DFT results

1. orthorhombic TiO2 (titanium dioxide) (space group Pna2_1), uniaxial strain ε = -1% along [010]: PET-OMAD-S (machine-learned potential) atomic volume 24 Å3/atom [experimental value: unstrained TiO2 (P42/mnm): volume 10.38 Å³/atom (diffraction)]
2. orthorhombic tantalum titanium nitride Ta5TiN6 (space group Imm2): LAK atomic volume 12 Å3/atom
3. monoclinic MgH4O2Br2 (space group C2/m), with the lattice vectors of MgH4O2I2: r2SCAN+D3(BJ) (remark: without LO-TO splitting) maximum zone-center phonon frequency (no LO-TO splitting) 3687 cm⁻¹
4. monoclinic HfTeS4 (space group C2/m): vdW-DF3-opt2 atomic volume 23 Å3/atom
5. tetragonal RhIn2 intermetallic (space group I4/mcm): MACE-MPA-0 (machine-learned potential) C44 39.15 GPa, highest phonon frequency at q = 0 for the cell used in the calculation 189.8 cm⁻¹, Poisson's ratio (Hill) 0.264, longitudinal sound velocity vl (polycrystalline) 3.761 km s⁻¹, transverse wave speed cT in a polycrystalline solid 2.129 km s⁻¹, Debye temperature from elastic constants 256.8 K
6. Sn4CGe3 (space group P3m1): GFN1-xTB (tight binding) atomic volume 24 Å3/atom
7. CsIrSe2 (space group R-3m): DFT (LDA) computed minimum vertical band gap 1.007 eV
8. Sc2Ni3Pt (space group R-3m): WC average DOS within approximately ±0.2 eV of the Fermi level 0.759 states/eV per atom